DFT results

When Pb₂ClF₅ [#107] is calculated with PET-MAD-S 1.6 (machine-learned potential), the formation energy is -2.07 eV/atom.
We ran r²SCAN on a neutral missing O atom in LaYO₃ (lanthanum yttriate) [#187] (supercell of 30 atoms) (remark: doubtful: the moment doesn't fit the electron count, so bands are partly filled on this k-mesh) and found that its net spin magnetization integrated over the cell is 0.877 Bohr magnetons and its largest local spin magnetic moment μ_spin is 0.040 Bohr magnetons.
When a Lu dopant on a Hf site (site 2 of 2) in Hf₄CaSr₃O₁₂ [#6] (1/8 substitution) is calculated with r²SCAN+rVV10 (remark: doubtful: it includes the strain energy of another functional's geometry), the substitution energy is 3.28 eV.
We ran HSE on a C dopant on a Ge site in Si₂GeSn [#40] (1/8 substitution) (remark: doubtful: it includes the strain energy of another functional's geometry) and found that its substitution energy is 2.28 eV.
When Sn₄CdZn₃As₆Sb₂ [#1] is calculated with r²SCAN, the mean interatomic distance between zinc and its 4 nearest neighbouring atoms is 2.526 Å.
We ran N12 on Te substituting for Cu (site 2 of 2) in Cu3SbSe4 [I-42m] (1 in 12) and found that its N(E) within ~0.4 eV of E_F is 0.481 states/eV per atom.
We ran r²SCAN+SOC on a (10-10) slab of Y₃PTe₂ [#164] (3.6-Å-thick slab) (remark: doubtful) and found that its N(E) within ~0.2 eV of E_F is 0.636 states/eV per atom.
When Pb substituting for V in scheelite-type LuVO4 [I41/a] (1 in 4) is calculated with r²SCAN+rVV10, the net spin magnetization integrated over the cell is 1 Bohr magnetons and the largest local spin magnetic moment μ_spin is 0.185 Bohr magnetons.
When Mg6Pd5Sn [Immm] is calculated with r²SCAN, the formation energy is -0.61 eV/atom.
When Bi₂La₄AsN₂ [#12] is calculated with BEEF-vdW (remark: doubtful), the N(E) within ~0.2 eV of E_F is 0.285 states/eV per atom.
We ran GGA-PBEsol on an As dopant on a Ge site (site 1 of 3) in PtNi₃La₂Ge₄ [#21] (1/12 substitution) and found that its substitution energy is -0.31 eV.
When InHgTeI [#156] is calculated with r²SCAN+D3(BJ), the elastic constant C44 is 8.21 GPa and the Poisson's ratio ν_H in the Hill approximation is 0.276.
We ran GAM on a neutral Mo vacancy in TiMo2NbS8 [Imm2] (24-atom cell, from the pure elements) (remark: doubtful: it includes the strain energy of another functional's geometry) and found that its E_f is 4.71 eV.
When Sr2Ag2Zn [C2/m] is calculated with GGA-PBEsol, the calculated VBM–CBM gap is 0.00 eV.
We ran HSE on a Br dopant on a S site (next to 4 Ba and 2 La) in La₃Ba₅S₈ [#166] (1/16 substitution) and found that its N(E) within ~0.4 eV of E_F is 0.317 states/eV per atom.
In experiments on SiO2 (P6222), the volume is 13.23 Å³/atom (diffraction). When SiO2 [P6222] is calculated with MACE-MPA-0+D3(BJ) (machine-learned potential), the average volume per atom is 13.8 Å^3/atom.